Calculated properties

AlBN2 (#156), +2% biaxial strain parallel to (0001) | LDA | hole effective mass (harmonic mean over directions) 0.829 mₑ
Na3LiZn2S4 (Imm2), +2.4% uniaxial strain along [100], other dimensions held | PBEsol (remark: doubtful) | hole effective mass (harmonic mean over directions) 0.577 mₑ
Mg4SeTe3 (#187) | PET-OMat-S (machine-learned potential) | V/N 25.3 Å³/atom
WMoSSe3 (#156), -3% biaxial strain parallel to (0001) | vdW-DF-C09 | calculated energy gap 0.54 eV
YNbC2 (#166) | PET-OMat-S (machine-learned potential) | elastic tensor component C44 151.5 GPa | Hill-averaged Poisson ratio 0.214 | polycrystalline longitudinal sound velocity 7.688 km/s | transverse acoustic velocity v_T in polycrystalline form 4.639 km/s | Debye temperature derived from elastic moduli 644.2 K
Hg3Ga (#194) | PBE | E_form 0.05 eV atom⁻¹
Sn3GeTe8 (#10) | rev-vdW-DF2 | density of states N(E) averaged over approximately E_F ± 0.4 eV 0.633 states/eV per atom
Ag3CuNi2Sn2 (#6), -1% biaxial strain parallel to (001) | PBEsol | V/N 15.4 Å³/atom
Fe3Co3Pb2C2 (Pmmm), +0.5% biaxial strain in the (100) plane | PBEsol | V/N 11.6 Å³/atom
HfSi5N8 (R-3m) | SevenNet-l3i5+D3(BJ) (machine-learned potential) | E_form -1.10 eV atom⁻¹
PBr3 (phosphorus tribromide) (#173) | LDA | hole effective mass (harmonic mean over directions) 9.065 mₑ | VRH shear modulus G 12.15 GPa | polycrystalline Young's modulus (Hill) 31.26 GPa | elastic tensor component C11 41.90 GPa | elastic tensor component C12 14.68 GPa
EuTiO3 (Pm-3m) | PBE | magnetization M 1.37 μB per atom; vs experimental value: EuTiO3 (I4/mcm): saturation moment per atom = 1.386 μB (powder, in a saturating field, 1.3 K, saturation magnetisation above 1.4 T)